formula	symmetry	case	functional	remark	result	observed
MgPb	C2/m	(100) surface, 11.0 Å film	DFT (LDA)	-	work function 4.06 eV	-
SnSiO₄ (0 1 0)	Cmmm, no. 65	d_slab = 16.1 Å	revTPSS	-	ionization energy 7.13 eV	-
Si3Ge	P-4m2	-	WC	-	computed band gap 0.28 eV	-
Co₂B (dicobalt boride)	I4/mcm, no. 140	-	DFT-PBEsol	-	density of states within about 0.2 eV of the Fermi level 1.040 states/eV per atom; spin polarisation near the Fermi level -51.81 %; largest spin moment on one atom 1.052 μB	ordered moment 0.764 μB (for Co, saturation magnetization)
W₂GeSi₃	Amm2, no. 38	-	DFT-PBE	without LO-TO splitting	top optical phonon 408 cm-1	-
HfTiCSi (1 0 0)	Pmn2₁, no. 31	d_slab = 4.6 Å	DFT-PBE	-	computed band gap 0.00 eV	-
Cd₄Se₂STe	Pmm2, no. 25	-	Stillinger-Weber (force field)	-	bulk modulus 52 GPa	-
rhombohedral Sb	R-3m	-	DFT (LDA)	doubtful	density of states within about 0.4 eV of the Fermi level 0.204 states/eV per atom	-